We ran DFT-r2SCAN on the (111) surface plane of orthorhombic Nb₁₂InSn₃ [Pmmm, no. 47] and found that its work function is 3.9 eV.

We ran DFT-r2SCAN on the (121) surface plane of orthorhombic ScIrCu [Imma, no. 74] and found that its work function is 4.1 eV.

When the (101̄) surface plane of monoclinic Mn₂Pd₅Au₅ [C2/m, no. 12] is calculated with r²SCAN+rVV10, the work function is 4.7 eV.

We ran DFT-r2SCAN on the (110) surface of Y3Pd2Au3 [P4/mmm] and found that its work function is 3.5 eV.

When the (331) surface plane of cubic KPd₂ [Fd3̄m, no. 227] is calculated with DFT-r2SCAN, the work function is 3.0 eV.

We ran DFT-r2SCAN on the (112) surface of TiB [Pnma] and found that its work function is 3.8 eV.

We ran r²SCAN+rVV10 on the (010) surface plane of monoclinic NaSn₂Se₃ [C2/m, no. 12] and found that its work function is 4.2 eV.

When the (112̄0) surface plane of hexagonal Ti₂Ga [P6₃/mmc, no. 194] is calculated with DFT-r2SCAN, the work function is 4.3 eV.

When the (213) surface plane of tetragonal Pt₂Si is calculated with DFT-PBEsol, the work function is 5.2 eV. Experiment gives Pt2Si (I4/mmm) a work function of 5.17 eV (photoemission in ultrahigh vacuum).

When the (110) surface plane of orthorhombic LaNiSi₂ [Cmcm, no. 63] (nonmagnetic calculation) is calculated with DFT-r2SCAN, the work function is 2.7 eV.

We ran r²SCAN+rVV10 on the (100) surface of TiTa2C [Cmmm] and found that its work function is 4.6 eV.

We ran DFT-r2SCAN on the (116) surface plane of tetragonal ScMn₂Al₅ [I4/mmm, no. 139] and found that its work function is 4.1 eV.

When the (114) surface plane of tetragonal Ni₂MnGa [I4/mmm, no. 139] is calculated with DFT-r2SCAN, the work function is 4.4 eV.

We ran DFT-r2SCAN on the (015) surface plane of orthorhombic Zr₃Fe₄Si₄ [Immm, no. 71] and found that its work function is 4.0 eV.

When the (021) surface plane of C49 HfGe₂ is calculated with r²SCAN+rVV10, the work function is 4.7 eV.

When the (100) surface plane of B33 ZrAl is calculated with DFT-r2SCAN, the work function is 3.2 eV.

When the (110) surface plane of tetragonal Fe₅Co₄ [I4/mmm, no. 139] is calculated with DFT-r2SCAN, the work function is 4.9 eV.

When the (112) surface plane of tetragonal ZrNbAl₆ [P4/mmm, no. 123] is calculated with r²SCAN+rVV10, the work function is 4.0 eV.

When the (110) surface of HfRh [Pm-3m] is calculated with DFT-r2SCAN, the work function is 4.0 eV.

We ran DFT-r2SCAN on the (411) surface plane of tetragonal FeNi₄Pt₄ [I4/mmm, no. 139] and found that its work function is 4.9 eV.

We ran DFT-r2SCAN on the (101) surface plane of orthorhombic LaNiGa₂ [Cmmm, no. 65] (nonmagnetic calculation) and found that its work function is 3.5 eV.

We ran r²SCAN+rVV10 on the (100) surface plane of tetragonal ScZr₂Sb [I4̄, no. 82] and found that its work function is 3.4 eV.

We ran DFT-r2SCAN on the (113) surface plane of tetragonal Pd₅PbP [P4/mmm, no. 123] and found that its work function is 4.5 eV.

We ran DFT-r2SCAN on the (111) surface plane of cubic ScHf₃N [Pm3̄m, no. 221] and found that its work function is 4.2 eV.

We ran DFT-PBEsol on the (061) surface plane of orthorhombic Hf₂CuSi₄ [Cmcm, no. 63] and found that its work function is 4.6 eV.

We ran DFT-r2SCAN on the (112) surface plane of orthorhombic Er₂B₄C [Immm, no. 71] and found that its work function is 3.1 eV.

We ran DFT-r2SCAN on the (102) surface of TiNbIr2 [P4/mmm] and found that its work function is 4.3 eV.

We ran DFT-r2SCAN on the (213) surface plane of tetragonal TaMnPt₂ [I4/mmm, no. 139] and found that its work function is 4.6 eV.

We ran DFT-r2SCAN on the (102) surface plane of orthorhombic BaPdTl [Pbcm, no. 57] and found that its work function is 2.7 eV.

We ran DFT-r2SCAN on the (211) surface plane of cubic Pr₃TlN [Pm3̄m, no. 221] and found that its work function is 2.7 eV.

We ran DFT-r2SCAN on the (011̄5) surface plane of rhombohedral Co₃Al₄ [R3̄m, no. 166] and found that its work function is 4.5 eV.

We ran DFT-r2SCAN on the (100) surface plane of monoclinic Hf₂Ni₇ [C2/m, no. 12] (nonmagnetic calculation) and found that its work function is 4.2 eV.